Sc<sub>3</sub>AlO (space group P6<sub>3</sub>/mmc, no. 194) | DFT (PBEsol) | atomic volume 16.7 Å^3/atom
TaSi7C2Ge6 (space group Imm2) | GFN1-xTB (tight binding) | atomic volume 19.5 Å^3/atom
SrPb<sub>3</sub>Ga<sub>4</sub>O<sub>10</sub> (space group P1, no. 1) | SevenNet-0 (machine-learned potential) | bulk modulus K 89 GPa
ordered Al<sub>0.75</sub>In<sub>0.25</sub>Se (space group Pm-3m, no. 221) | SOGGA | bulk modulus K 72 GPa
TaIrCoAl (space group R3m, no. 160) | r2SCAN+rVV10 | formation energy per atom -0.70 eV/atom
Sr<sub>2</sub>PdAl<sub>2</sub>Ga (space group P-6m2, no. 187) | DFT (PBEsol) | elastic constant C<sub>33</sub> 50.55 GPa | elastic constant C<sub>44</sub> 25.73 GPa | maximum phonon frequency at Γ (simulation cell) 313.3 cm^-1 | energy of mixing ΔE<sub>mix</sub> (reference states: Sr<sub>2</sub>PdGa<sub>3</sub> and Sr<sub>2</sub>PdAl<sub>3</sub>, both in space group P-6m2) -27.45 meV/atom | Poisson's ratio (Hill) 0.268 | isotropic aggregate V<sub>P</sub> 4.353 km s⁻¹
BaAg<sub>2</sub>S<sub>2</sub> (space group P-3m1, no. 164) | WC | formation energy per atom -0.99 eV/atom
GaNbO4 (space group P21212) | MS1 | hole effective mass (harmonic mean over directions) 1.881 m_0
AlNbO4 (space group Pnc2) | vdW-DF-cx | atomic volume 10.1 Å^3/atom
BaZnO<sub>2</sub> (space group R-3m, no. 166) | DFT (PBEsol) | theoretical E<sub>gap</sub> 2.42 eV
MnIr<sub>8</sub> (space group I4/mmm, no. 139) | rev-vdW-DF2 | net magnetization 0.14 μB per atom
Sc<sub>3</sub>GaO (space group Pmmm, no. 47) | rev-vdW-DF2 | atomic volume 16.7 Å^3/atom
TiNiSi (space group P4/nmm, no. 129) | DFT (PBEsol) | atomic volume 13.0 Å^3/atom [lab value: TiNiSi (Pnma): volume 13.19 Å³/atom (diffraction)]
3C-Ag, -1% axial strain in the [110] direction | DFT (PBEsol) | electrical resistivity at 300 K 1.6 μΩ·cm [lab value: unstrained Ag (cubic, Fm-3m): resistivity 1.59 μΩ cm (293 K)]
Re<sub>3</sub>SnGe<sub>2</sub> (space group P6/mmm, no. 191) | HSE12s | lowest zone-centre optic mode frequency (negative when imaginary) -103.2 cm^-1
K4TeSe (space group P4/mmm) | r2SCAN meta-GGA | electron band mass 0.33 m_0